Computed values

wurtzite GaAs (space group P63mc), +1.2% biaxial strain in the (0001) plane | r2SCAN meta-GGA | volume: 23.2 Å³ per atom; vs experiment: unstrained GaAs (F-43m): volume = 22.59 Å³/atom (diffraction)
triclinic CaCuV$_4$O$_{12}$ (calcium copper vanadium oxide) (space group #2) | PET-OMat-S (machine-learned potential) | volume: 14.1 Å³ per atom